| crystal | symmetry | case | experiment | method | result |
|---|---|---|---|---|---|
| CoCuSi2 | Pmn21, No. 31 | - | - | r²SCAN | density of electronic states g(E) within roughly 0.2 eV on either side of the Fermi level 0.376 states/eV per atom |
| Sc3AlN4 | P4/mmm, No. 123 | -1.2% axial strain in the [110] direction | - | r²SCAN | calculated E_gap 0.4 eV |
| Al2NP | P3m1, No. 156 | - | - | PET-OMat-S (machine-learned potential) | Hill shear modulus 58.78 GPa; VRH Young's modulus 150.4 GPa; C11 182.3 GPa; C12 61.64 GPa; C13 76.60 GPa; C33 239.5 GPa |
| CdPSe3 | R-3, No. 148 | -1% isotropic strain within the (0001) plane | unstrained CdPSe3 (R-3): band gap 2.29 eV | HSE06@PBE | calculated E_gap 2.2 eV |
| CdZrCSe | P3m1, No. 156 | -2% axial strain in the [0001] direction | - | r²SCAN | calculated E_gap 1.1 eV |
| fluorite-type LuH2 | - | - | - | GGA-PBEsol | lowest zone-centre optic mode frequency (negative when imaginary) 996.7 cm-1 |
| B6N5Sb | Amm2, No. 38 | - | - | GFN1-xTB (tight binding) | density of electronic states g(E) within roughly 0.4 eV on either side of the Fermi level 0.134 states/eV per atom |
| Hf5CN4 | R-3m, No. 166 | - | - | DFT-LDA | lattice parameter a 3.178 Å; unit cell dimension c 38.78 Å; density 14.11 g/cm³; average nearest-neighbor distance ⟨dNN⟩ 2.236 Å |
| SnSi4 | R3m, No. 160 | +2.4% isotropic strain within the (0001) plane | - | HSE | calculated E_gap 0.7 eV |
| rock-salt SnS | - | - | volume 24.39 Å³/atom (diffraction) | DFT-LDA | mean atomic volume 23 Å³/atom |
| ScZrCu2 | Pm, No. 6 | - | - | GGA-PBEsol | lattice parameter a 3.251 Å; unit-cell edge length b 4.264 Å; unit cell dimension c 4.912 Å; density 6.493 g/cm³; average nearest-neighbor distance ⟨dNN⟩ 2.632 Å; lattice angle β of the conventional cell 98.67 ° |
| W2S3Se | P-6m2 | - | - | PBE+D3(BJ) | mean atomic volume 18 Å³/atom |